* Mg2CdZn2S5 (I-4m2), (100) surface, 3.9 Å film: HSEsol calculated electronic band gap 3.65 eV
* Zr3IrNi2Zn3 (10-10) surface (P-62m), 6.1-Å-thick slab: r²SCAN calculated electronic band gap 0.00 eV
* Ca4ZnAl (110) surface (P4/mmm), 13.0-Å-thick slab: HSE06 calculated electronic band gap 0.00 eV
* W3CrB4 (010) surface (Imm2), 7.7-Å-thick slab: HSE06 calculated electronic band gap 0.00 eV
* Rh3Pt (P4/mmm): HSE06 calculated electronic band gap 0.00 eV
* MgZnGa2Al2O8 (Imm2): evGW0@r²SCAN calculated electronic band gap 6.31 eV
* CaAl2O4 (P2_1/m): PBEsol calculated electronic band gap 5.09 eV
* ScTiO (P4/nmm): PBEsol calculated electronic band gap 0.00 eV
* BaPdZn2 (R3m): HSE12s calculated electronic band gap 0.00 eV
* Pb4SnSeTe4 (11-20) surface (R-3m), 4.5-Å-thick slab: HSE06 calculated electronic band gap 1.65 eV
* SrCa3Pt2Pd (R3m): r²SCAN+SOC calculated electronic band gap 0.00 eV
* MgSnN2 (110) surface (I-42d), 6.8-Å-thick slab: TPSS calculated electronic band gap 0.94 eV [observed: bulk MgSnN2 (alloy, Fm-3m): band gap 2.3 eV]